Simulation summary

Bi1 Sr2 in I4/mmm; PET-MAD-S 1.6 (machine-learned potential); mean atomic volume 39 A^3/atom [experiment: volume = 36.98 Å³/atom (diffraction)]
InGa2N3 in I-4m2, -1% uniaxial strain along [001]; GFN1-xTB (tight binding) (remark: without LO-TO splitting); highest optical phonon frequency at Γ 472 cm⁻¹
Al1 As2 In6 P5 in I4mm; LAK (remark: doubtful: it includes the strain energy of another functional's geometry); enthalpy of formation -0.1 eV per atom
ordered SnS0.5Se0.5, two-dimensional structure; WC; calculated direct band gap 1.035 eV
C4 Ge2 Si5 Sn1 in P3m1, -1.2% uniaxial strain along [1-100]; GFN1-xTB (tight binding); DOS within ~0.4 eV of EF 0.134 states/eV per atom; E_strained − E_unstrained 1.416 meV/atom; uniaxial normal stress (compression negative) -2.190 GPa
tetragonal BaTiO3 in P4mm; rigid-ion Morse (force field) (remark: doubtful); mean atomic volume 13 A^3/atom [experiment: volume = 12.86 Å³/atom (diffraction)]
Ruddlesden-Popper Sr2SnO4 in I4/mmm, +1.6% biaxial strain in the (110) plane; r2SCAN meta-GGA; E_strained − E_unstrained 5.249 meV/atom; ⟨σ∥⟩ (tension positive) 3.658 GPa
Mo1 S3 Se3 W2, two-dimensional structure; DFT (PBEsol) (remark: doubtful); ionisation energy 5.4 eV
Hf4CN3 in Pmmm, -2.4% uniaxial strain along [001]; DFT (PBE); DOS within ~0.2 eV of EF 0.274 states/eV per atom; E_strained − E_unstrained 8.913 meV/atom; uniaxial normal stress (compression negative) -10.04 GPa
thortveitite-type In2Ge2O7; rSCAN; conduction-band effective mass 0.25 m_e
BaMgS2 in R-3m, on the lattice of SrMgS2; GW (G0W0 from PBE); calculated bandgap energy 2.8 eV
rock-salt AlAs in Fm-3m; DFT (PBE); ρ_calc 4.532 g cm⁻³; average distance from each atom to its closest neighbor 2.653 Å; unit cell dimension a 5.305 Å; minimum pair distance r_min around Al sites 2.653 Å [experiment: AlAs (phase not stated): density = 3760 kg/m³, or 3.76 g/cm³ (4 K)]
α-Zr, -1% uniaxial strain along [11-20]; EAM (force field); mean atomic volume 23 A^3/atom [experiment: unstrained Zr (P63/mmc): volume = 23.28 Å³/atom (diffraction)]
InCu7O4 in P2/m, +3% biaxial strain in the (100) plane, other dimensions held; DFT (PBE); conduction-band effective mass 0.23 m_e
B3 In1 P4 in P-4m2; DFT (PBEsol); bulk modulus 130 GPa
Cl2 Cu1 in Fm-3m; PBEsol+D3(BJ); DOS within ~0.2 eV of EF 1.377 states/eV per atom; mean carrier speed at the Fermi energy 1.979 10⁵ m/s; structural energy difference relative to the P4/mmm form 147.2 meV/atom